DFT results

When wurtzite MgTe [P63mc] is calculated with AM05, the theoretical smallest direct gap is 2.442 eV. In experiments on it, the band gap is 3.49 eV (β, wurtzite, direct). When Mg3Cd5S5Te3 [P3m1] is calculated with hybrid DFT (HSE06), the theoretical smallest direct gap is 0.964 eV. We ran hybrid DFT (HSE06) on BaNiF6 [R-3m] (+1% uniaxial strain along [1-100]) and found that its theoretical smallest direct gap is 3.888 eV. When SnZrPb2O7 [C2] is calculated with DFT (PBEsol) (remark: doubtful: the gap is so narrow that the bands may be crossed or inverted), the theoretical smallest direct gap is 0.876 eV. When chalcopyrite MgSiP2 [I-42d] is calculated with DFT (PBEsol), the theoretical smallest direct gap is 1.149 eV. In experiments on MgSiP2 (I-42d), the band gap is 2.34 eV (chalcopyrite, UV-vis-NIR transmittance). When MgAl2S4 [R-3m] is calculated with HSE06+D3(BJ), the theoretical smallest direct gap is 3.279 eV. Experimentally, MgAl2S4 (Pnma) has a band gap of 4.33 eV (single crystal, 13 K, optical absorption). We ran DFT (r2SCAN) on Si3Ge7 [R3m] (+1% biaxial strain in the (0001) plane) and found that its theoretical smallest direct gap is 0.607 eV. We ran revPBE0 on SiP [R-3m] (at 3 GPa) and found that its theoretical smallest direct gap is 3.222 eV. Experiment gives SiP (Cmc21) at ambient pressure a band gap of 1.71 eV. We ran hybrid DFT (HSE06) on CdPbO3 [R-3] and found that its theoretical smallest direct gap is 1.262 eV and its hole mass (harmonic mean over directions) is 1.286 m_e. We ran DD-r2SCANH on Ba2SF2 [P-3m1] and found that its theoretical smallest direct gap is 5.790 eV. When CsBr2 [C2/m] is calculated with PBE0, the theoretical smallest direct gap is 3.949 eV. We ran hybrid DFT (HSE06) on CsRbZnSe [F-43m] and found that its theoretical smallest direct gap is 2.635 eV. We ran hybrid DFT (HSE06) on LiScNiSi [F-43m] (+2.4% biaxial strain in the (001) plane) and found that its theoretical smallest direct gap is 1.272 eV, its energy relative to the unstrained cell is 9.884 meV/atom and its mean in-plane stress, positive in tension is 4.862 GPa. We ran B3LYP on Cu3VS3Se [R3m] and found that its theoretical smallest direct gap is 2.579 eV. When GeSi2 [P-3m1] is calculated with r2SCANh, the theoretical smallest direct gap is 2.001 eV. We ran SOGGA11-X on Ba2InO3Br [P4/nmm] (-2% biaxial strain in the (001) plane) and found that its theoretical smallest direct gap is 5.944 eV. When wolframite InTaO4 [P2/c] (-1% uniaxial strain along [010]) is calculated with DFT (PBEsol), the theoretical smallest direct gap is 3.813 eV. When LiAgAl2Te4 [I-4] is calculated with PBE0, the theoretical smallest direct gap is 3.325 eV. We ran DFT (r2SCAN) on Sc4Se3STe2 [C2] (+2% biaxial strain in the (010) plane, other dimensions held) and found that its theoretical smallest direct gap is 1.397 eV. When CdBr3 [C2] is calculated with DD-PBE0, the theoretical smallest direct gap is 4.554 eV. When Hg3Se2Te [P3m1] (on the lattice of Cd3Se2Te) is calculated with LC-ωPBE, the theoretical smallest direct gap is 3.803 eV. When GeSnS2 [Amm2] is calculated with rVV10, the theoretical smallest direct gap is 0.895 eV. We ran DFT (PBEsol) on CaPdAs2O6 [R3] (remark: doubtful: the cell may not be fully relaxed) and found that its theoretical smallest direct gap is 1.093 eV. When Li4Se3S [P3m1] (+5.4% shear strain between [0001] and [11-20]) is calculated with DD-r2SCANH, the theoretical smallest direct gap is 1.772 eV. When Li2HfI6 [R-3] is calculated with RS-DDH, the theoretical smallest direct gap is 3.775 eV. When CdZn2HgSeTe3 [Cm] (+2% biaxial strain in the (001) plane, other dimensions held) is calculated with hybrid DFT (HSE06), the theoretical smallest direct gap is 1.037 eV, the energy relative to the unstrained cell is 7.180 meV/atom and the mean in-plane stress, positive in tension is 1.805 GPa. We ran DFT (r2SCAN) on NaAgS [P4/nmm] and found that its theoretical smallest direct gap is 0.784 eV. We ran DD-RSH-CAM on ZrGeO4 [I4_1/a] (+1.6% biaxial strain in the (100) plane, other dimensions held) and found that its theoretical smallest direct gap is 7.242 eV. We ran DFT (r2SCAN) on Sr2Ca2Bi2S [I4/mmm] (-1.5% uniaxial strain along [001]) and found that its theoretical smallest direct gap is 1.191 eV. We ran hybrid DFT (HSE06) on GeTe2 [Fdd2] and found that its theoretical smallest direct gap is 1.407 eV. When Ga3AlP2As2 [Pmm2] is calculated with TASK, the theoretical smallest direct gap is 2.330 eV. When Pb2ZnO2I2 [C2/m] (on the lattice of Pb2CdO2I2) is calculated with B3LYP, the theoretical smallest direct gap is 3.671 eV.